First-principles data

Task: estimate the rVV10 result for CsO12Se2Ta3 (P-3m1, no. 164).
Answer: formation energy from the elements -2.29 eV per atom

Q: What does BLYP give for AsK3S11Ta2 (Cc, no. 9) (remark: it relaxed far from the starting structure)?
A: The formation energy from the elements is -0.89 eV per atom.

Task: estimate the revPBE result for C15 Cr2Nb.
Answer: formation energy from the elements -0.03 eV per atom
As measured, it has a formation enthalpy of -8.701 kJ/mol (drop solution calorimetry).

Q: What does DFT (LDA) give for C40 Si2V (P6_422, no. 181)?
A: The formation energy from the elements is -0.58 eV per atom.
In experiments on Si2V (P6422), the formation enthalpy is -112 kJ/mol (give or take 0.021, by high-temperature calorimetry).

Task: estimate the r2SCAN+D4 result for BiCdO2Cl (P21/m).
Answer: formation energy from the elements -1.43 eV per atom

Task: estimate the revPBE result for NiSc (Pm-3m, no. 221).
Answer: formation energy from the elements -0.50 eV per atom
In the lab, it shows a formation enthalpy of -89.4 kJ/mol (powder, direct synthesis calorimetry).

Q: What does r2SCAN+D4 give for BiGdPd (F-43m, no. 216)?
A: The formation energy from the elements is -1.02 eV per atom.

Q: What does DFT-PBE give for Al2Fe3Si4 (Cmcm, no. 63)?
A: The formation energy from the elements is -0.43 eV per atom.

Q: What does B3LYP give for P-phase NaNbO3?
A: The formation energy from the elements is -2.77 eV per atom.
Experiment gives it a formation enthalpy of -2.7277 eV/atom (298 K).

Q: What does DFT-r2SCAN give for D03 Mn3Si?
A: The formation energy from the elements is -0.19 eV per atom.
Experimentally, Mn3Si (Fm-3m) has a formation enthalpy of -103 kJ/mol (298 K).

Task: estimate the HSEsol result for CuK2NbS4 (Fddd, no. 70).
Answer: formation energy from the elements -1.18 eV per atom

Task: estimate the OFR2 result for olivine S4Tm2Zn.
Answer: formation energy from the elements -1.83 eV per atom

Task: estimate the PET-OMATPES (a learned potential that was trained on r2SCAN), at its own relaxed structure and not DFT's result for Ni2NbAl (Fm-3m).
Answer: formation energy from the elements -0.44 eV per atom

Task: estimate the DFT-PBE result for SmPO4 (P21/c).
Answer: formation energy from the elements -2.97 eV per atom
In the lab, SmPO4 (P21/c) shows a formation enthalpy of -1966 kJ/mol (monazite, powder, 298.15 K, high temperature drop solution calorimetry).

Q: What does r2SCAN+rVV10 give for F3In (R-3c, no. 167)?
A: The formation energy from the elements is -2.83 eV per atom.
Experiment gives it a formation enthalpy of -1189.9 kJ/mol (298 K).

Task: estimate the B3LYP result for α-F3Ga.
Answer: formation energy from the elements -2.84 eV per atom
Experiment gives F3Ga (R-3c) a formation enthalpy of -278 kcal/mol, or -3.01 eV/atom (single crystal, 298 K).